Calculated properties

According to PET-OMat-S (machine-learned potential), tetragonal Ti$_{2}$Ag (I4/mmm) (-1.5% uniaxial strain along [110]) (remark: without LO-TO splitting) has a highest zone-center phonon frequency of 280 cm⁻¹.
According to PBE, a 2D sheet of indium sesquitelluride has a lowest optical phonon at the zone centre (negative if imaginary) of -61.14 cm⁻¹.
According to PBEsol, monoclinic K$_{2}$TaNbO$_{6}$ (Pm) (-2.25% biaxial strain in the (001) plane, other dimensions held) has a lowest optical phonon at the zone centre (negative if imaginary) of 52.46 cm⁻¹.
At the PBEsol level, cubic tellurium (Pm$\bar{3}$m) (-1% uniaxial strain along [110]) shows a volume of 31 Å³ per atom. As measured, unstrained Te (P3221) has a volume of 33.77 Å³/atom (diffraction).
According to LDA, monoclinic ordered Ta$_{0.6}$Nb$_{0.4}$P (Cm) has a density of states within about 0.2 eV of the Fermi level of 0.169 states/eV per atom.
According to PBE, Pt3Al (Pm-3m) (on the lattice of Pt3Ga) has a bulk modulus of 205 GPa.
At the PBE+D3(BJ) level, SnAs2P2I2 (R3m) (remark: doubtful) shows a density of states within about 0.2 eV of the Fermi level of 0.200 states/eV per atom.
At the PET-OMat-S+D3(BJ) (machine-learned potential) level, MgZnHf2O6 (R3) (+0.5% biaxial strain in the (11-20) plane) shows an energy relative to the unstrained cell of 0.534 meV/atom and a mean in-plane stress, positive in tension of 1.459 GPa.
At the HSE06@PBE level, rhombohedral Ge$_{7}$Si$_{5}$ (R3) shows a computed smallest direct gap of 0.924 eV.
According to GW (G0W0@PBE), B1 lithium chloride has a computed smallest direct gap of 9.150 eV. In experiments on it, the band gap is 9.4 eV.
At the HSE06@PBE level, a sheet of As4Se3S3 shows a computed band gap of 2.4 eV.
At the SevenNet-l3i5+D3(BJ) (machine-learned potential) level, tetragonal K$_{4}$SrSe$_{2}$F$_{2}$ (P4/mmm) (+1.2% uniaxial strain along [001]) shows a volume of 39 Å³ per atom.
According to HSE06@PBE, β-indium(II) selenide (P6$_{3}$/mmc) (+1.5% biaxial strain in the (0001) plane) has a computed band gap of 0.7 eV. Measurements on InSe (P63/mmc) find a band gap of 1.34 eV (as the energy of the lowest free exciton, at 17 K, by optical absorption, on a single crystal).
At the LDA level, trigonal ordered Mg$_{0.25}$Cd$_{0.75}$O (P3m1) (+0.5% uniaxial strain along [0001]) shows a lattice constant a of 3.457 Å, a lattice constant c of 11.38 Å, a density of 6.003 g/cm³, a mean distance to the nearest neighbour of 2.087 Å, a shortest distance from Cd to its first shell of neighbours of 2.153 Å and a longest distance from Cd to its first shell of neighbours of 2.181 Å.
At the MACE-MPA-0+D3(BJ) (machine-learned potential) level, cubic barium dihydride (Fm$\bar{3}$m) shows a volume of 20 Å³ per atom. Experimentally, BaH2 (Pnma) has a volume of 18.54 Å³/atom (diffraction).
At the PBEsol level, cubic CaCu$_{3}$Sn$_{4}$O$_{12}$ (Im$\bar{3}$) shows a largest spin moment on one atom of 0.565 μB.
At the r2SCAN level, ZnCdSSe (Pm) (+2% uniaxial strain along [010]) shows a computed smallest direct gap of 1.438 eV. Experimentally, Cd0.5Zn0.5S0.5Se0.5 (wurtzite, P63mc) has a band gap of 2.45 eV (film, 300 K, optical transmission).
According to GW (G0W0@LDA), rock-salt magnesium monoxide (+3% uniaxial strain along [111], other dimensions held) has a computed smallest direct gap of 7.055 eV. Measurements on unstrained MgO (Fm-3m) find a band gap of 8.0 eV (probably optical gap).
According to PBE, Ta2Mo3Co3 (Amm2) has a lattice constant a of 4.379 Å, a lattice constant b of 5.210 Å, a lattice constant c of 10.17 Å, a density of 11.83 g/cm³, a mean distance to the nearest neighbour of 2.580 Å and a shortest distance from Ta to its first shell of neighbours of 2.574 Å.
At the PBEsol level, YCo4Al8 (I4/mmm) shows a formation energy of -0.5 eV per atom.
According to PBEsol, hexagonal lead monosulfide (P6$_{3}$/mmc) has a volume of 32 Å³ per atom. Experiment gives PbS (Fm-3m) a volume of 25.86 Å³/atom (120 K, diffraction).
According to PBE, monoclinic HfCoNi$_{2}$Si$_{4}$ (Pm) (+0.8% uniaxial strain along [100]) has a longest distance from Hf to its first shell of neighbours of 3.425 Å and a mean transverse strain of -0.296 %.
According to rigid-ion Morse (force field), cubic barium metatitanate (-3% uniaxial strain along [111]) has a volume of 13 Å³ per atom. In the lab, unstrained BaTiO3 (Pm-3m) shows a volume of 13.14 Å³/atom (298 K, diffraction).
At the PBEsol level, anatase TiO2 (I41/amd) shows an energy relative to the rutile structure of -19.84 meV/atom.
At the PBE0+D3(BJ)-ATM level, rhombohedral LaYAl$_{2}$O$_{6}$ (R32) (+3.6% uniaxial strain along [11-20], other dimensions held) (remark: doubtful: the cells may differ in a second way, such as a distortion that only some of them made, so their differences needn't come from the stated change) shows a computed band gap of 6.6 eV.
At the PBE+U level, monoclinic LiTlCr$_{4}$O$_{9}$ (C2/m) shows a lattice constant a of 17.45 Å, a lattice constant b of 3.875 Å, a lattice constant c of 11.99 Å and a β of the conventional cell of 105.2 °.
According to PW91, monoclinic Au$_{3}$CuSn$_{4}$ (P2/m) (-2.4% biaxial strain in the (010) plane, other dimensions held) has a computed band gap of 0.0 eV.
According to LDA, hexagonal ordered Sn$_{0.5}$Ge$_{0.5}$ (P6$_{3}$mc) has a volume of 28 Å³ per atom.
According to PBE, Al$_2$GaInSb$_4$ (#115) has a shear modulus (Hill average) of 26.09 GPa, a Young's modulus (Hill average) of 65.50 GPa, an elastic constant C11 of 84.16 GPa, an elastic constant C12 of 17.55 GPa and an elastic constant C13 of 32.33 GPa.
According to CHGNet 0.3.0 (machine-learned potential), bcc elemental tantalum has a shear modulus (Hill average) of 26.90 GPa, a Young's modulus (Hill average) of 77.16 GPa, an elastic constant C11 of 225.4 GPa, an elastic constant C12 of 179.6 GPa, an elastic constant C44 of 29.94 GPa and a Poisson's ratio (Hill average) of 0.434. In the lab, it shows a shear modulus of 70 GPa, a Young's modulus of 186 GPa (body-centered cubic, 298 K), a C11 of 267 GPa (bcc, single crystal, 298 K), a C12 of 154.5 GPa (bcc, 298 K), a C44 of 81.8 GPa (bcc, single crystal, 300 K, adiabatic) and a Poisson's ratio of 0.35 (annealed).
At the r2SCAN level, Pt3PdGe2Si2 (Pm) (+0.75% biaxial strain in the (010) plane) shows a lattice constant a of 5.717 Å, a lattice constant b of 3.598 Å, a lattice constant c of 6.157 Å, a density of 11.71 g/cm³, a mean distance to the nearest neighbour of 2.450 Å and a shortest distance from Pt to its first shell of neighbours of 2.399 Å.
At the RPBE level, Hf4S7Se (R3m) shows a computed smallest direct gap of 0.480 eV.